First-principles data

D019 YAl3 (P63/mmc) by hybrid DFT (HSE06) => E_form -0.49 eV per atom [experimental value: formation enthalpy -185.6 kJ/mol (Calvet calorimetry)]